ZrVInC (space group P-3m1)
functional: r2SCAN+D3(BJ)
V/N: 15.7 A^3/atom

LiAuP<sub>2</sub> (space group C2/m)
functional: DFT (PBEsol)
V/N: 18.4 A^3/atom

RbPbSbCl<sub>6</sub> (space group P312), pressure: 1 GPa
functional: DFT (r2SCAN)
V/N: 33.1 A^3/atom

Al2S3 (space group C2/m), -1% biaxial strain in the (001) plane
functional: HSE06+D3(BJ)
V/N: 21.3 A^3/atom

SrLaPt<sub>4</sub> (space group C2/m)
functional: SG4
V/N: 22.6 A^3/atom

CoPd5 (space group P-62m)
functional: HSE03
V/N: 14.7 A^3/atom

NbMoN (space group P4/nmm), +1% (001) biaxial strain
functional: BLYP
V/N: 13.3 A^3/atom

Ca2YZn3 (space group P4/mmm)
functional: DFT (PBEsol)
V/N: 22.9 A^3/atom

monoclinic AgCNS, pressure: 4 GPa
functional: DFT (r2SCAN)
V/N: 15.8 A^3/atom
measured: AgCNS (C2/c) at ambient pressure: volume 17.71 Å³/atom (diffraction)

LuNbO<sub>4</sub> (lutetium niobate) (space group C2/m)
functional: MS0
V/N: 14.8 A^3/atom

Ba3SiO (space group Imma), at 4.5 GPa
functional: MACE-MPA-0+D3(BJ) (machine-learned potential)
V/N: 27.8 A^3/atom

NbWS<sub>4</sub> (space group P2/m)
functional: HSE06+D3(BJ)
V/N: 17.4 A^3/atom

wolframite-type indium vanadate, -1.5% (001) biaxial strain
functional: DFT (r2SCAN)
V/N: 10.8 A^3/atom
measured: unstrained InVO4 (Cmcm): volume 13.53 Å³/atom (diffraction)

Ti<sub>4</sub>MoCo<sub>3</sub> (space group P4/mmm)
functional: DFT (r2SCAN)
V/N: 13.6 A^3/atom

RbGeSbBr<sub>6</sub> (space group P312), uniaxially strained by +2% along [0001]
functional: DFT (r2SCAN)
V/N: 38.9 A^3/atom

Ta<sub>2</sub>CrMn (space group P4/mmm)
functional: HISS
V/N: 14.3 A^3/atom

Cs<sub>2</sub>PbCl<sub>4</sub>Br<sub>2</sub> (space group I4/mmm)
functional: DFT (PBEsol)
V/N: 33.0 A^3/atom

AlNbO4 (space group I-4m2)
functional: SCAN+rVV10
V/N: 11.3 A^3/atom

TaTiNbAu (space group P4mm)
functional: PET-OMat-S (machine-learned potential)
V/N: 17.7 A^3/atom

AgSn2 (space group Fm-3m)
functional: PET-OMat-S (machine-learned potential)
V/N: 26.1 A^3/atom

CaIr<sub>2</sub>SiGe (space group I4mm), +1% (100) biaxial strain
functional: MS1
V/N: 17.4 A^3/atom

Al<sub>2</sub>BiSbO<sub>8</sub> (space group Cmmm)
functional: DFT (r2SCAN)
V/N: 10.7 A^3/atom

CaIr2O6 (space group P-31m)
functional: hybrid DFT (HSE06)
remark: doubtful
V/N: 12.9 A^3/atom

2H delafossite copper aluminum oxide, -1.2% (11-20) biaxial strain
functional: r2SCAN+D3(BJ)-ATM
V/N: 9.7 A^3/atom
measured: unstrained CuAlO2 (P63/mmc): volume 9.99 Å³/atom (diffraction)